Calculated properties

crystal; space group; system; lab value; functional; remark; result
Fe6Co; R-3m, no. 166; (0001) slab, d_slab = 11.3 Å; -; BEEF-vdW; -; magnetic moment per atom 2.4 Bohr magnetons per atom
Ir3Ni; Pmmm, no. 47; (110) slab, d_slab = 4.4 Å; -; HSEsol; -; calculated energy gap 0.0 eV
ilmenite nickel(II) titanate; -; -; ordered moment 2.3 μB (for Ni, neutron diffraction); HSE; not the ground state; "calculated largest Eg near the Fermi energy 3.809 eV; calculated E_gap (HOMO-LUMO) 3.809 eV; max. atomic spin moment ms 1.721 μ_B"
RbK2PtO4; I-4m2; (100) surface, 6.3 Å film; -; GGA-PBEsol; -; E_vac − EF 4.0 eV
Zr10Ga3Sb3; P-62m, no. 189; v(Ga)[0], 32-atom host supercell, chemical potentials taken from the elemental phases; -; r²SCAN; -; E_form 3.8 eV
ZrTa4C5; I4/mmm; -; -; GGA-PBEsol; -; bulk modulus K 321 GPa
LaTi2FeO6; R3, no. 146; Fe(La)[0], 40-atom supercell; -; r²SCAN; -; "DOS near EF (about ±0.4 eV) 0.353 states/eV per atom; spin polarization P close to the Fermi level -84.48 %; total magnetization of the cell 17 μ_B; max. atomic spin moment ms 3.668 μ_B"
PtAuAg2; Pmm2; -; -; MACE-MPA-0 (machine-learned potential); without LO-TO splitting; maximum zone-center phonon frequency (no LO-TO splitting) 153 cm⁻¹
Ga4AlIn3As4Sb4; Cm, no. 8; -; -; PET-OMAD-S (machine-learned potential); -; E_f 0.0 eV/atom
Hf6GaBi2; P-62m; neutral Hf vacancy (11-fold site), 27-atom cell; -; OFR2; -; DOS near EF (about ±0.4 eV) 0.545 states/eV per atom
InGaSeTe; -; 2D form; -; HISS; -; "calculated largest Eg near the Fermi energy 1.515 eV; calculated E_gap (HOMO-LUMO) 1.515 eV"
Hf8Si; I4/mmm, no. 139; Zr(Hf) (next to 10 Hf and 2 Si), 1/24 substitution; -; r²SCAN; -; DOS near EF (about ±0.4 eV) 0.938 states/eV per atom
Nb4W3Mo4; C2/m, no. 12; -; -; GGA-PBEsol; -; mean atomic volume 16 Å^3/atom
Rb2RuCl4Br2; I4/mmm, no. 139; (100) slab, d_slab = 7.1 Å; -; r²SCAN; -; magnetic moment per atom 0.2 Bohr magnetons per atom
SrPd2P4; I4/mmm, no. 139; (100) slab, d_slab = 13.8 Å; -; HSE; doubtful; conduction band minimum below the vacuum level 4.1 eV
beta-bismuth tantalate; -; -; band gap 3.06 eV (powder, UV-vis diffuse reflectance); DD-RSH-CAM; -; "calculated largest Eg near the Fermi energy 4.950 eV; calculated E_gap (HOMO-LUMO) 4.950 eV"
Ti2Mn2Rh2GaAl; P-4m2; neutral Al-on-Ga antisite, 32-atom cell; -; PBEsol+DMFT; -; "largest long-lived d-shell local moment in the paramagnetic state 1.552 μ_B; instantaneous d-shell moment (maximum over sites) 2.358 μ_B"
Mg3YZn3; P6_3/m, no. 176; (0001) slab, d_slab = 9.1 Å; -; LDA; -; E_vac − EF 3.8 eV
CaMnGe2O7; C2, no. 5; Ar(i)[0], 33-atom supercell; -; DD-PBE0; doubtful: the cell, or its vacuum, may be too small for this result; "calculated largest Eg near the Fermi energy 3.070 eV; calculated E_gap (HOMO-LUMO) 3.070 eV"
Zr4NbPd3; P4/mmm; (110) surface, 12.0 Å film; -; r²SCAN+D3(BJ); -; E_vac − EF 3.9 eV
Zr5GaSn2; C2/c; neutral Zr vacancy (6-fold site), 32-atom cell; -; GGA-PBEsol; -; DOS near EF (about ±0.4 eV) 1.038 states/eV per atom
Ga4N3As; Pm, no. 6; v(As)[0] (site 1 of 2), 32-atom supercell; -; HSE; -; DOS near EF (about ±0.4 eV) 0.052 states/eV per atom
BeAg2SnS4; I-4, no. 82; (100) slab, d_slab = 8.4 Å; -; HSE; -; ionization energy 5.8 eV
Ni5Si2; Cccm, no. 66; -; -; HSE03; -; calculated energy gap 0.0 eV